{"compound": "Sn2Ta2O7", "space_group": "Fd-3m", "method": "BEEF-vdW", "volume per atom [Å^3/atom]": 14.1, "measured": "volume 13.08 Å³/atom (diffraction)"}
{"compound": "L21 Ni2ZrAl", "method": "DFT-PBEsol", "volume per atom [Å^3/atom]": 13.9}
{"compound": "Ba2V2Te2O11", "space_group": "P21/m", "method": "r²SCAN0", "volume per atom [Å^3/atom]": 16.1, "measured": "volume 16.18 Å³/atom (293 K, diffraction)"}
{"compound": "β-FeB", "space_group": "Pnma", "method": "revTPSS", "volume per atom [Å^3/atom]": 7.7, "measured": "volume 8.23 Å³/atom (300 K, diffraction)"}